Calculated properties

Within GFN1-xTB (tight binding), B20 cobalt monosilicide is found to have an average volume per atom of 11.5 Å^3/atom.

Within DFT (PBE), monoclinic Hf1 O8 V3 (#12) is found to have a near-Fermi-level density of states (DOS, window half-width ≈ 0.4 eV) of 0.522 states/eV per atom, a spin polarization around the Fermi energy of 93.63 % and a largest on-site spin moment of 1.047 μB.

Within PET-OMAD-S+D3(BJ) (machine-learned potential), tetragonal Al1 As2 Ga2 P1 (#119) (-0.75% uniaxial strain along [100]) is found to have an average volume per atom of 21.2 Å^3/atom.

Within PET-MAD-S 1.6 (machine-learned potential), hexagonal ordered W₀.₃₇₅Mo₀.₆₂₅N (#187) is found to have an average volume per atom of 10.0 Å^3/atom.

tetragonal Co3 Mn1 (#123) was studied in MEAM (force field), where its θ_D from elastic constants equals 429.8 K.

Sn2Pt2S7Se (P3m1) (-2.25% biaxial strain in the (0001) plane) was studied in DFT (LDA), where its calculated minimum direct band gap equals 1.191 eV.

monoclinic Fe1 S2 Se2 Zr2 (#8) (-1% biaxial strain in the (001) plane) was studied in DFT (PBE), where its lattice parameter a equals 13.81 Å, its length of lattice vector b equals 3.688 Å, its cell parameter along the c axis equals 6.485 Å, its ρ_calc equals 5.153 g/cm3, its mean nearest-neighbour distance equals 2.408 Å and its minimum distance from Fe to its nearest neighbors equals 2.214 Å.

As measured, AgInO2 (α, delafossite, R-3m) has a band gap of 1.92 eV. AgInO2 (P4/mmm) was studied in PBEsol+D3, where its calculated bandgap equals 0.00 eV.

When GaAs (F-43m) is measured, the volume is 22.59 Å³/atom (diffraction). Within DFT (PBEsol), hexagonal gallium arsenide (#194) is found to have an average volume per atom of 19.2 Å^3/atom.

Within HSE06@PBE, cubic Cd1 Ga4 O8 Zn1 (#216) (at 10 GPa) is found to have a calculated minimum direct band gap of 3.945 eV.

Experiment gives ZrO2 (phase not stated) a band gap of 5.8 eV (gate oxide). Within HSE06@PBE, ferroelectric orthorhombic zirconia is found to have a calculated bandgap of 5.82 eV.

tetragonal Cl1 Mg1 P1 V1 (#123) (on the lattice of MgVPBr) was studied in revPBE, where its magnetic moment equals 0.00 μB per atom.

Li2PBiO6 (R3) was studied in AM05, where its enthalpy of formation equals -1.58 eV atom⁻¹.

Within DFT (PBEsol), monoclinic ordered Sc₀.₆Al₀.₄N (#12) is found to have a minimum distance from Al to its nearest neighbors of 2.077 Å and a longest Al bond length in the first coordination shell of 2.173 Å.

orthorhombic ordered Si₀.₅Ge₀.₅ (#51) (-1% biaxial strain in the (010) plane) was studied in PET-OMAD-S (machine-learned potential), where its wavenumber of the lowest-lying optical phonon at the Brillouin zone centre (negative if imaginary) equals 90.72 cm⁻¹.

cubic Li3 Nb1 S4 (#215) was studied in optB88-vdW (remark: without LO-TO splitting), where its top zone-centre optical mode equals 482 cm⁻¹.

tetragonal Ge1 Zn2 Zr1 (#123) was studied in DFT (r2SCAN), where its near-Fermi-level density of states (DOS, window half-width ≈ 0.2 eV) equals 0.277 states/eV per atom and its mean Fermi velocity ⟨v_F⟩ equals 8.124 10⁵ m/s.

Within PET-OMat-S (machine-learned potential), trigonal Al1 Co1 Cu2 (#156) is found to have a modulus of rigidity (Hill average) of 56.10 GPa, an E_Hill of 147.8 GPa, a stiffness matrix element C11 of 198.4 GPa, a stiffness matrix element C12 of 109.0 GPa, a stiffness matrix element C13 of 88.01 GPa and a stiffness matrix element C33 of 250.0 GPa.

Measurements on WSi2 (I4/mmm) find a highest zone-centre phonon of 450 cm⁻¹ (film, Raman scattering). Within DFT (r2SCAN), tetragonal tungsten disilicide (#139) (remark: without LO-TO splitting) is found to have a top zone-centre optical mode of 457 cm⁻¹.

monoclinic O5 Sn1 W1 (#6) (+1% biaxial strain in the (001) plane) was studied in DFT (PBEsol), where its calculated bandgap equals 0.30 eV.

Within DFT (PBEsol), trigonal Hf1 N3 V1 Zr1 (#156) (remark: doubtful) is found to have a near-Fermi-level density of states (DOS, window half-width ≈ 0.2 eV) of 0.498 states/eV per atom.

A free-standing 2D crystal of Sb2 Se2 Te1 (+1.5% biaxial strain in its plane) was studied in SevenNet-0 (machine-learned potential), where its energy difference ΔE with respect to the unstrained lattice equals 2.234 meV per atom and its mean in-plane 2D stress (positive = tensile) equals 0.766 N/m.

When Ce1 Ni1 Sn1 (Pnma) is measured, the volume is 21.77 Å³/atom (diffraction). Within MACE-MPA-0 (machine-learned potential), orthorhombic Ce1 Ni1 Sn1 (#62) is found to have an average volume per atom of 21.4 Å^3/atom.

Ti3AlB (Pm-3m) (-2.4% uniaxial strain along [110]) was studied in revPBE, where its near-Fermi-level density of states (DOS, window half-width ≈ 0.2 eV) equals 0.606 states/eV per atom.